DFT results

DFT (r2SCAN) run on B2 LuIr finished: volume = 18.6 Å³/atom; vs experiment: volume = 18.46 Å³/atom (diffraction)